Calculated properties

formula	space group	case	experiment	method	remark	calculated band gap [eV]
Al5N3PAs	Imm2	-0.5% biaxial strain in the (010) plane	-	OFR2	-	0.00
triclinic C16H11N3	P-1	at 1 GPa	-	HLE16	-	1.98
monoclinic Lu4AlSiNO8	P21/c	-	-	r2SCANh	-	5.01
Sr2CaB2Se6	C2/m	-	-	r2SCAN0	-	3.15
tetragonal LaCoGe	P4/nmm	spin polarisation off	-	HSE	-	0.00
triclinic C28H30O2S2	P-1	at 4 GPa	-	HSE06+D3	-	1.15
TiSe2	R3m	at 0.5 GPa	TiSe2 (1T, normal state (1x1x1), P-3m1) at ambient pressure: band gap = 0.08 eV (300 K, ARPES)	vdW-DF-cx	-	0.00
monoclinic lead aluminate	P21/m	-	-	GGA-PBEsol	-	2.72
tetragonal CoPtPdSi3	P4mm	at 15 GPa	-	AM05	-	0.00
rhombohedral Fe3Pb2	R-3m	in the Fe3Sn2 lattice	-	PBEsol+DMFT	-	0.00
Ba4RhAu	C2/m	-	-	GGA-PBEsol	-	0.00
MoSn3S6Se2	C2/m	at 2 GPa	-	LDA	-	0.00
monoclinic AuBiTe	C2/c	under biaxial strain of +2.4% in the (001) plane	-	PBEsol0	-	0.90
Ru7Al	I4/mmm	-	-	HSE	-	0.00
trigonal ZrSn2S6	P-31m	-	-	vdW-DF	-	0.39
ZnSe	R3m	+1.5% biaxial strain in the (0001) plane, other dimensions held	unstrained ZnSe (F-43m): band gap = 2.69 eV	HSE	-	2.21
Pb2MgZnS4	Pm	on the lattice of Pb2MgZnSe4	-	DSH	doubtful: a control may not isolate what it is meant to, or may not be quite as described	3.52
A15 Cr3Rh	Pm-3n	+0.5% biaxial strain in the (001) plane	unstrained Cr3Rh (A15, Pm-3n): band gap = 0 eV (a metal, no gap)	HISS	-	0.00
tetragonal Pd5Cu3	P4/mmm	+2.25% shear, axes [100] and [001]	-	WC	-	0.00
GaAl3P2As2	Cmm2	-	-	HSE	-	1.95
CuInTe2	I-42d	+1% biaxial strain in the (001) plane	unstrained CuInTe2 (I-42d): band gap = 0.95 eV	r2SCAN0	-	1.81
C6Cl4O2	P21/c	-1.5% biaxial strain in the (001) plane	-	DSH	-	4.30
trigonal LaAlSi2	P-3m1	-	-	r²SCAN	-	0.00
tetragonal VCoGe2	P4/nmm	(001)-plane biaxial strain: +1%, cell clamped out of plane	-	HSE	-	0.00